DFT results

crystal; symmetry; case; theory; result; observed
chalcopyrite CuGaTe2; I-42d; temperature: 300; r2SCAN meta-GGA; "r2SCAN phonon thermal conductivity κph in the direction of best heat conduction at room temperature 11.88 W/(m K); isotropic average of the lattice thermal conductivity tensor at room temperature without isotopic disorder (phonon Boltzmann equation, r2SCAN meta-GGA) 12.02 W/(m K); r2SCAN BTE 4ph share of heat-carrying phonon scattering at room temperature 15.0 %; cutoff MFP giving half of the total lattice thermal conductivity at room temperature by the BTE with the r2SCAN meta-GGA 183.7 nm; lattice thermal conductivity along the a axis at room temperature from the Boltzmann transport equation with r2SCAN 11.73 W/(m K); b-axis κl at room temperature obtained by solving the BTE with the r²SCAN functional 11.73 W/(m K)"; thermal conductivity 7.4 W/(m K) (300 K)
baddeleyite (O2Zr); -; -; r2SCAN meta-GGA; r2SCAN phonon thermal conductivity κph in the direction of best heat conduction at room temperature 11.65 W/(m K); -
Ca3TeO6; P21/c; -; r2SCAN meta-GGA; r2SCAN phonon thermal conductivity κph in the direction of best heat conduction at room temperature 3.44 W/(m K); -
Al2O6W; P42/mnm; temperature: 300; r2SCAN meta-GGA; "r2SCAN phonon thermal conductivity κph in the direction of best heat conduction at room temperature 14.58 W/(m K); isotropic average of the lattice thermal conductivity tensor at room temperature without isotopic disorder (phonon Boltzmann equation, r2SCAN meta-GGA) 13.94 W/(m K); r2SCAN BTE 4ph share of heat-carrying phonon scattering at room temperature 3.4 %; cutoff MFP giving half of the total lattice thermal conductivity at room temperature by the BTE with the r2SCAN meta-GGA 62.4 nm; lattice thermal conductivity along the a axis at room temperature from the Boltzmann transport equation with r2SCAN 14.58 W/(m K); b-axis κl at room temperature obtained by solving the BTE with the r²SCAN functional 14.58 W/(m K)"; -
CaO6Si2Zn clinopyroxene; -; -; r2SCAN meta-GGA; r2SCAN phonon thermal conductivity κph in the direction of best heat conduction at room temperature 7.77 W/(m K); -
Al3N4Y; Cm; -; r2SCAN meta-GGA; r2SCAN phonon thermal conductivity κph in the direction of best heat conduction at room temperature 43.18 W/(m K); -
alpha-O3SiSr; C2/c; -; r2SCAN meta-GGA; r2SCAN phonon thermal conductivity κph in the direction of best heat conduction at room temperature 3.72 W/(m K); -
AlGaMgTe4; I-4; -; r2SCAN meta-GGA; r2SCAN phonon thermal conductivity κph in the direction of best heat conduction at room temperature 6.21 W/(m K); -
Al2Si2O7; C2/c; -; r2SCAN meta-GGA; r2SCAN phonon thermal conductivity κph in the direction of best heat conduction at room temperature 24.08 W/(m K); -
takedaite (B2Ca3O6); -; -; r2SCAN meta-GGA; r2SCAN phonon thermal conductivity κph in the direction of best heat conduction at room temperature 2.12 W/(m K); -
AgTe2Y; P-421m; -; r2SCAN meta-GGA; r2SCAN phonon thermal conductivity κph in the direction of best heat conduction at room temperature 1.01 W/(m K); -
MgO5Zr2; Cmcm; -; r2SCAN meta-GGA; r2SCAN phonon thermal conductivity κph in the direction of best heat conduction at room temperature 10.33 W/(m K); -
Al4GaSb5; Imm2; -; r2SCAN meta-GGA; r2SCAN phonon thermal conductivity κph in the direction of best heat conduction at room temperature 43.27 W/(m K); -
GaO5ScSr2; Ima2; -; r2SCAN meta-GGA; r2SCAN phonon thermal conductivity κph in the direction of best heat conduction at room temperature 3.14 W/(m K); -
CuMgInTe3; C2221; temperature: 300; r2SCAN meta-GGA; "r2SCAN phonon thermal conductivity κph in the direction of best heat conduction at room temperature 7.38 W/(m K); isotropic average of the lattice thermal conductivity tensor at room temperature without isotopic disorder (phonon Boltzmann equation, r2SCAN meta-GGA) 6.76 W/(m K); r2SCAN BTE 4ph share of heat-carrying phonon scattering at room temperature 16.7 %; cutoff MFP giving half of the total lattice thermal conductivity at room temperature by the BTE with the r2SCAN meta-GGA 170.3 nm; lattice thermal conductivity along the a axis at room temperature from the Boltzmann transport equation with r2SCAN 5.58 W/(m K); b-axis κl at room temperature obtained by solving the BTE with the r²SCAN functional 7.00 W/(m K)"; -
Al3GaN4; Pmn21; temperature: 300; r2SCAN meta-GGA; "r2SCAN phonon thermal conductivity κph in the direction of best heat conduction at room temperature 127.17 W/(m K); isotropic average of the lattice thermal conductivity tensor at room temperature without isotopic disorder (phonon Boltzmann equation, r2SCAN meta-GGA) 124.09 W/(m K); r2SCAN BTE 4ph share of heat-carrying phonon scattering at room temperature 2.0 %; cutoff MFP giving half of the total lattice thermal conductivity at room temperature by the BTE with the r2SCAN meta-GGA 544.6 nm; lattice thermal conductivity along the a axis at room temperature from the Boltzmann transport equation with r2SCAN 122.64 W/(m K); b-axis κl at room temperature obtained by solving the BTE with the r²SCAN functional 109.26 W/(m K)"; -
O6WY2; P2/c; -; r2SCAN meta-GGA; r2SCAN phonon thermal conductivity κph in the direction of best heat conduction at room temperature 5.70 W/(m K); -
CaO3Si-walstromite; -; -; r2SCAN meta-GGA; r2SCAN phonon thermal conductivity κph in the direction of best heat conduction at room temperature 3.69 W/(m K); -
GaN3Y2; C2/c; -; r2SCAN meta-GGA; r2SCAN phonon thermal conductivity κph in the direction of best heat conduction at room temperature 3.10 W/(m K); -
Y2BeO4; Pnma; -; r2SCAN meta-GGA; r2SCAN phonon thermal conductivity κph in the direction of best heat conduction at room temperature 5.78 W/(m K); -
monticellite (CaMgO4Si); -; -; r2SCAN meta-GGA; r2SCAN phonon thermal conductivity κph in the direction of best heat conduction at room temperature 7.74 W/(m K); -
MgTe3Zn2; Imm2; temperature: 300; r2SCAN meta-GGA; "r2SCAN phonon thermal conductivity κph in the direction of best heat conduction at room temperature 14.38 W/(m K); isotropic average of the lattice thermal conductivity tensor at room temperature without isotopic disorder (phonon Boltzmann equation, r2SCAN meta-GGA) 13.98 W/(m K); r2SCAN BTE 4ph share of heat-carrying phonon scattering at room temperature 19.4 %; cutoff MFP giving half of the total lattice thermal conductivity at room temperature by the BTE with the r2SCAN meta-GGA 409.9 nm; lattice thermal conductivity along the a axis at room temperature from the Boltzmann transport equation with r2SCAN 14.38 W/(m K); b-axis κl at room temperature obtained by solving the BTE with the r²SCAN functional 13.15 W/(m K)"; -
O6Sc2Te; P321; -; r2SCAN meta-GGA; r2SCAN phonon thermal conductivity κph in the direction of best heat conduction at room temperature 7.87 W/(m K); -
La2TiO5; Pnma; temperature: 300; r2SCAN meta-GGA; "r2SCAN phonon thermal conductivity κph in the direction of best heat conduction at room temperature 4.29 W/(m K); isotropic average of the lattice thermal conductivity tensor at room temperature without isotopic disorder (phonon Boltzmann equation, r2SCAN meta-GGA) 2.77 W/(m K); r2SCAN BTE 4ph share of heat-carrying phonon scattering at room temperature 12.5 %; cutoff MFP giving half of the total lattice thermal conductivity at room temperature by the BTE with the r2SCAN meta-GGA 15.7 nm; lattice thermal conductivity along the a axis at room temperature from the Boltzmann transport equation with r2SCAN 2.02 W/(m K); b-axis κl at room temperature obtained by solving the BTE with the r²SCAN functional 4.29 W/(m K)"; -